DFT results

DFT-PBEsol gives Cs2Na3(CN2)2(N3) (space group Cm) a net magnetic moment μ of 0.00 μB/atom.

In experiments on SnAs (Fm-3m), the superconducting temperature is 3.5 K (NaCl structure). isotropic Eliashberg theory in r2SCAN gives rocksalt SnAs (space group Fm-3m) a superconducting critical temperature Tc (isotropic Migdal–Eliashberg, r2SCAN) of 1.6 K.

r2SCAN+rVV10 predicts that Rb3Au3As2 (space group R-3m) has an ε(0) of 12.0.

hybrid DFT (HSE06) predicts that LiBeAs (space group P4/nmm) has a theoretical energy band gap of 1.56 eV.

DFT (r2SCAN) predicts that LaRhP (space group I41md) has a density of 7.32 g cm⁻³, a signed distance to the hull of all other phases (positive above) of -19 meV/atom and a total density of states (TDOS) at EF of 0.53 per eV per atom.

r2SCAN, for the best-conducting or the mean polarisation gives ordered Ba0.5Sr0.5Ge3 (space group P-6m2) a lowest plasmon energy (best-conducting or mean polarization) of 12.51 eV.

r2SCAN+rVV10 gives Tl4SrI6 (space group P4/mnc) a density of 6.45 g cm⁻³ and an E_coh of 2.86 eV per atom.

DFT-PBEsol predicts that LiSnSb (space group F-43m) (wavelength: 300, thickness: 10) has a plasma energy (minimum over polarisation directions) of 2.11 eV, a width of the transparency window above the lowest plasmon of 0.00 eV, a reflectivity at 300 nm of 60 %, a −ε1/ε2 at 300 nm of 1.65, a L* value of 96 and a redness (a*) of 0.00.

As measured, Ta3Be2 (P4/mbm) has a density of 13.27 g/cm³ (X-ray density). DFT (r2SCAN) gives Ta3Be2 (space group P4/mbm) a density of 13.24 g cm⁻³, a signed distance to the hull of all other phases (positive above) of -4 meV/atom, an E_coh of 6.50 eV per atom and a total density of states (TDOS) at EF of 0.69 per eV per atom.

In experiments on Na3CrF6 (P21/c), the volume is 12.39 Å³/atom (diffraction). r2SCAN+U predicts that Na3CrF6 (space group Fm-3m) has a volume of 13.1 Å³ per atom.

DFT (r2SCAN) predicts that TiBi (space group P4/nmm) has an E_f of -0.21 eV per atom.

rev-vdW-DF2 gives KSr3F6 (space group R-3m) a theoretical energy band gap of 0.00 eV.

Experiment gives CoF2 (P42/mnm) an ordered moment of 2.57 μB (rutile, powder, for Co, neutron diffraction). hybrid DFT (HSE06) gives rutile CoF2 a maximum atomic magnetic moment μ_max of 2.65 μB, a magnetisation μ0M of 0.00 T and an E(lowest non-FM order) − E(FM) of -12 meV per magnetic atom.

DFT (r2SCAN) gives Ti2Si (space group I4/mcm) a theoretical energy band gap of 0.00 eV.

DFT (r2SCAN) predicts that SrSnS3 (space group Pnma) has a volume of 23.0 Å³ per atom.

DFT (r2SCAN) predicts that KScTe2 (space group R-3m) has an E_f of -1.49 eV per atom.

DFT (r2SCAN) gives Cs2WO4 (space group R3m) a volume of 29.9 Å³ per atom.

Experiment gives LiInS2 (Pna21) a band gap of 3.59 eV (298 K) and a density of 3.44 g/cm³ (single crystal, annealed, rose-coloured). HSE06+D3 gives LiInS2 (space group Pmc21) a theoretical Eg^dir of 3.18 eV, a density of 3.58 g cm⁻³ and a signed distance to the hull of all other phases (positive above) of -40 meV/atom.

hybrid DFT (HSE06) gives anti-PbCl2-type Cs2Se a theoretical Eg^dir of 2.92 eV.

DFT (r2SCAN) predicts that NaPt4In4 (space group R-3m) has a solar absorptance αs (flat surface) of 30 %, a −ε1/ε2 at 633 nm of 1.00, a reflectivity at 633 nm of 71 % and a luminous transmittance in daylight (10 nm film) of 38 %.

hybrid DFT (HSE06) predicts that Na3BN2 (space group I4/mmm) has a net magnetic moment μ of 0.00 μB/atom.

hybrid DFT (HSE06) predicts that IrSbS (space group Pca21) has a theoretical Eg^dir of 2.31 eV.

r2SCAN+D4 gives LuOI (space group P4/nmm) a theoretical energy band gap of 3.67 eV.

DFT (r2SCAN) gives Li7NBr4 (space group Imm2) a theoretical Eg^dir of 2.98 eV.

G0W0 from r2SCAN predicts that Na4CaBi2 (space group R-3m) (start: r²SCAN) has a smallest direct quasiparticle gap from G0W0 on top of r2SCAN of 0.82 eV and an Eg,dir − Eg (G0W0 on r2SCAN) of 0.07 eV.

DFT (r2SCAN) predicts that Ti3GeC2 (space group P63/mmc) has a volume of 12.3 Å³ per atom.

DFT-PBEsol predicts that ScCuSn (space group P63mc) has a net magnetic moment μ of 0.00 μB/atom.

hybrid DFT (HSE06) gives Cu2HgSiTe4 (space group P-42m) a theoretical energy band gap of 0.12 eV.

DFT (r2SCAN) predicts that PbTeS3 (space group P212121) has a density of 5.09 g cm⁻³, a signed distance to the hull of all other phases (positive above) of 36 meV/atom and an E_coh of 3.02 eV per atom.

DFT (r2SCAN) predicts that LiAl3CO3 (space group Cmc21) has an effective mass of electrons of 0.40 mₑ.

In experiments on Ti2AlC (P63/mmc), the bulk modulus is 144 GPa (polycrystal, ultrasonic speeds of sound). PBEsol, Reuss's bound at 300 K predicts that H-phase Ti2AlC has a bulk modulus in the Reuss approximation at room temperature calculated with the PBEsol functional of 140.3 GPa.

r2SCAN, averaged at 300 K gives anatase-type ZrO2 an average hole effective mass of 2.18 mₑ.